Calculated properties

* CeNiC2 (Amm2): DFT (r2SCAN) length of lattice vector a 3.872 Å, lattice constant b 4.504 Å [experiment: a = 3.876, b = 4.548, c = 6.161 Å (orthorhombic CeNiC2 type, 300 K, neutron powder diffraction, on the paper's own axes)]
* orthorhombic potassium tetrathioantimonate: SCAN (remark: without LO-TO splitting) highest Γ-point phonon frequency 373 1/cm [experiment: highest zone-centre phonon 390 cm⁻¹ (powder, Raman)]
* CsBiGeS4 (P21/c), on the r2SCAN+rVV10 structure: hybrid DFT (HSE06) calculated minimum direct band gap 2.76 eV
* tetragonal thallium indium selenide, on the r2SCAN+rVV10 structure: PBE0 calculated minimum direct band gap 1.71 eV [experiment: smallest direct gap 1.36 eV (TlSe type, single crystal, forbidden direct transition fit, optical absorption)]
* zinc-blende CdS (F-43m): r²SCAN+D4 ΔE<sub>f</sub> -0.81 eV atom⁻¹ [experiment: formation enthalpy -148 kJ/mol (give or take 0.022, at 298 K, by oxide melt solution calorimetry)]
* rock-salt cerium(III) nitride: revPBE+D3 ΔE<sub>f</sub> -1.51 eV atom⁻¹ [experiment: formation enthalpy -331 kJ/mol (298 K)]
* K<sub>2</sub>CaC<sub>2</sub>O<sub>6</sub> (R-3m): DFT (LDA) isotropic modulus of rigidity 24.9 GPa, aggregate Young's modulus 65.9 GPa, effective isotropic Poisson ratio 0.326, elastic stiffness c11 146 GPa, elastic stiffness c12 51.6 GPa, elastic stiffness c13 41.4 GPa
* hexagonal tantalum diboride: HSEsol elastic stiffness c33 517 GPa, elastic stiffness c44 243 GPa, elastic stiffness c66 261 GPa